Calculated properties

When Sc2GaN3 (space group P-3m1, trigonal) (-2.25% biaxial strain in the (0001) plane) is calculated with vdW-DF-C09, the energy relative to the unstrained cell is 17.74 meV/atom and the mean in-plane stress, positive in tension is -12.35 GPa.
When IrCoAl2 (space group P4/mmm, tetragonal) (-2% uniaxial strain along [110]) is calculated with rSCAN, the density of states within about 0.2 eV of the Fermi level is 0.227 states/eV per atom, the mean Fermi velocity is 6.092 10⁵ m/s, the spin polarisation near the Fermi level is 45.56 % and the largest spin moment on one atom is 0.555 μB.
When lead indium tantalate (Pb2InTaO6) (space group P4/mmm, tetragonal) is calculated with DFT (PBE), the lattice constant a is 4.122 Å, the lattice constant c is 8.375 Å, the density is 9.409 g/cm³ and the mean distance to the nearest neighbour is 2.173 Å.
When SiGe (space group P6_3/mmc, hexagonal) (+1.2% uniaxial strain along [11-20]) is calculated with GFN1-xTB (tight binding), the energy relative to the unstrained cell is 1.076 meV/atom and the uniaxial stress, positive in tension is 1.238 GPa.
We ran r2SCAN meta-GGA on SnSi7 (space group Amm2, orthorhombic) and found that its lattice constant a is 3.940 Å, its lattice constant b is 7.895 Å, its lattice constant c is 11.18 Å, its density is 3.011 g/cm³ and its mean distance to the nearest neighbour is 2.381 Å.
When LaBi3O8 (space group Cm) is calculated with r2SCAN meta-GGA, the energy of formation is -1.61 eV/atom.
When wurtzite indium(III) antimonide is calculated with PET-OMat-S+D3(BJ) (machine-learned potential), the elastic constant C44 is 13.67 GPa, the Poisson's ratio (Hill average) is 0.306, the Vickers hardness (empirical estimate) is 2.525 GPa, the longitudinal speed of sound in a polycrystal is 3.273 km/s, the transverse speed of sound in a polycrystal is 1.729 km/s and the elastic Debye temperature is 175.7 K. As measured, InSb (F-43m) has a Poisson's ratio of 0.298 (isotropic average of measured elastic constants), a Knoop hardness of 220 kgf/mm², or 2.16 GPa (25 g load, orientation-dependent), a longitudinal speed of sound of 3.7 km/s and a transverse speed of sound of 1.91 km/s (293 K). As measured, InSb (zincblende, F-43m) has a Debye temperature of 200 K (from elastic constants).
When silicon dioxide (SiO2) (space group I4/mmm, tetragonal) is calculated with BKS (force field), the volume is 17.5 Å³/atom. Measurements on SiO2 (P3121) find a volume of 12.62 Å³/atom (diffraction).
When Ti2MoWFe8 (space group P3m1, trigonal) is calculated with DFT (PBEsol) (remark: doubtful), the energy of formation is -0.20 eV/atom.
When Ti2Al3 (space group R-3m, rhombohedral) is calculated with LAK (remark: doubtful: it includes the strain energy of another functional's geometry), the energy of formation is -0.16 eV/atom.
We ran PET-MAD-S 1.6 (machine-learned potential) on NaAgClBr (space group R3m, rhombohedral) and found that its bulk modulus is 34 GPa.
We ran DFT-LDA on GeSi5N8 (space group I-4, tetragonal) (remark: doubtful) and found that its hole mass (harmonic mean over directions) is 1.298 m_e.
When mu-Ta7Fe6 (-0.8% biaxial strain in the (0001) plane) is calculated with CHGNet 0.3.0 (machine-learned potential), the energy relative to the unstrained cell is 1.013 meV/atom and the mean in-plane stress, positive in tension is -1.357 GPa.
When wurtzite CuCl (space group P63mc) is calculated with PBE+D3(BJ), the density is 4.285 g/cm³, the mean distance to the nearest neighbour is 2.295 Å, the lattice constant a is 3.753 Å, the lattice constant c is 6.289 Å and the shortest distance from Cu to another atom is 2.295 Å. Measurements on it find a = 3.91, c = 6.42 Å (wurtzite, high-temperature phase). Measurements on CuCl (nantokite, F-43m) find a density of 4.136 g/cm³ (298 K).
When a free-standing 2D crystal of CoC2N2S2 (+6% uniaxial strain in its plane, at right angles to a shortest lattice vector, other dimensions held) is calculated with DFT (PBEsol), the largest spin moment on one atom is 0.849 μB.
We ran MACE-MPA-0 (machine-learned potential) on GeSiO4 (space group C2221) and found that its bulk modulus is 17 GPa.